{"formula": "MgAg2SiTe4", "sg": "I-4", "xc": "HISS", "atomic volume [Å³ per atom]": 31.1}
{"formula": "SnGeSTe", "sg": "R3m, #160", "case": "(0001) biaxial strain, ε = +2.4%", "xc": "MACE-MPA-0 (machine-learned potential)", "atomic volume [Å³ per atom]": 27.8}
{"formula": "NaAlSe2", "sg": "I4/mcm, #140", "xc": "r²SCAN", "atomic volume [Å³ per atom]": 23.1, "measured": "NaAlSe2 (C2/c): volume 24.88 Å³/atom (diffraction)"}
{"formula": "PdCu2Sn4", "sg": "R-3m", "xc": "BEEF-vdW", "atomic volume [Å³ per atom]": 21.8}
{"formula": "tantalum disulfide", "sg": "R-3m, #166", "case": "-1.6% uniaxial deformation along [1-100]", "xc": "rVV10", "atomic volume [Å³ per atom]": 20.1, "measured": "unstrained TaS2 (Fmm2): volume 35.06 Å³/atom (diffraction)"}
{"formula": "NiO", "sg": "R-3m", "xc": "r2SCANh", "atomic volume [Å³ per atom]": 9.0, "measured": "NiO (Fm-3m): volume 9.11 Å³/atom (diffraction)"}
{"formula": "bismuth sulfobromide", "sg": "P2_1/m, #11", "case": "(100) biaxial strain, ε = -0.8%", "xc": "SCAN+rVV10", "atomic volume [Å³ per atom]": 30.4, "measured": "unstrained BiSBr (Pnma): volume 26.00 Å³/atom (diffraction)"}
{"formula": "Ti2W2CN3", "sg": "Pmm2, #25", "xc": "r2SCAN+SOC", "atomic volume [Å³ per atom]": 10.1}
{"formula": "copper(I) phosphide", "sg": "P6_3/mmc, #194", "xc": "PBEsol", "atomic volume [Å³ per atom]": 12.3, "measured": "Cu3P (P63cm): volume 12.61 Å³/atom (diffraction)"}
{"formula": "La2PdCu", "sg": "P4/mmm, #123", "xc": "r2SCAN+SOC", "atomic volume [Å³ per atom]": 24.5}
{"formula": "BaAuZn2", "sg": "R-3m, #166", "xc": "HSE06", "atomic volume [Å³ per atom]": 25.8}
{"formula": "Hf2Mo", "sg": "Cmcm, #63", "xc": "r²SCAN", "atomic volume [Å³ per atom]": 19.7}
{"formula": "B2NP", "sg": "I-42d", "case": "-2% uniaxial strain along [100]", "xc": "PET-OMAD-S (machine-learned potential)", "atomic volume [Å³ per atom]": 8.4}
{"formula": "eta-Hf3N2", "xc": "HSE06", "atomic volume [Å³ per atom]": 13.9}
{"formula": "InAl3N3As", "sg": "Pm, #6", "case": "under 8 GPa pressure", "xc": "PET-OMAD-S (machine-learned potential)", "atomic volume [Å³ per atom]": 13.3}
{"formula": "L12 Pt3Sn", "sg": "Pm-3m, #221", "xc": "HSE06", "atomic volume [Å³ per atom]": 16.2, "measured": "volume 16.00 Å³/atom (diffraction)"}
{"formula": "HgCu4", "sg": "I4/m", "case": "-1% uniaxial strain along [110]", "xc": "r²SCAN", "atomic volume [Å³ per atom]": 13.3}
{"formula": "VRuCoSi3", "sg": "R3m, #160", "case": "under 3 GPa pressure", "xc": "r²SCAN", "atomic volume [Å³ per atom]": 13.8}
{"formula": "Ba4N2HBr", "sg": "R-3m", "xc": "vdW-DF3-opt2", "atomic volume [Å³ per atom]": 26.3}
{"formula": "CaAgSb", "sg": "F-43m, #216", "xc": "PBEsol", "atomic volume [Å³ per atom]": 25.3, "measured": "CaAgSb (Pnma): volume 24.75 Å³/atom (diffraction)"}
{"formula": "LaBi2Sb", "sg": "C2/m, #12", "xc": "HSE06", "atomic volume [Å³ per atom]": 30.1}
{"formula": "W2IrNi", "sg": "P4/mmm, #123", "xc": "revTPSS", "atomic volume [Å³ per atom]": 13.8}
{"formula": "NbWVC3", "sg": "Cm, #8", "xc": "r2SCAN+SOC", "atomic volume [Å³ per atom]": 10.5}
{"formula": "TiRh5", "sg": "Cmmm, #65", "case": "+1% uniaxial deformation along [001]", "xc": "LDA", "atomic volume [Å³ per atom]": 13.5}
{"formula": "Mg2SnTe2Se2", "sg": "P2, #3", "case": "under 6 GPa pressure", "xc": "PBEsol", "atomic volume [Å³ per atom]": 26.1}
{"formula": "gamma-H4NBr", "sg": "P4/nmm, #129", "xc": "LDA", "atomic volume [Å³ per atom]": 9.9, "measured": "volume 11.70 Å³/atom (diffraction)"}
{"formula": "TaMnRu2", "sg": "P4/mmm, #123", "xc": "PBEsol", "atomic volume [Å³ per atom]": 14.3}
{"formula": "LaIrP", "sg": "I4_1md, #109", "xc": "PET-OMat-S (machine-learned potential)", "atomic volume [Å³ per atom]": 20.9}
{"formula": "Ca2AgAuO4", "sg": "C2/m, #12", "xc": "PBEsol", "atomic volume [Å³ per atom]": 13.5}
{"formula": "half-Heusler YPdSb", "case": "(001) biaxial strain, ε = -3.6%", "xc": "PBEsol", "atomic volume [Å³ per atom]": 22.1}
{"formula": "VMoNbS6", "sg": "Cm", "xc": "r2SCAN+D3(BJ)", "atomic volume [Å³ per atom]": 17.9}
{"formula": "Ca3MgTe4", "sg": "Pm-3m, #221", "xc": "TM", "atomic volume [Å³ per atom]": 30.5}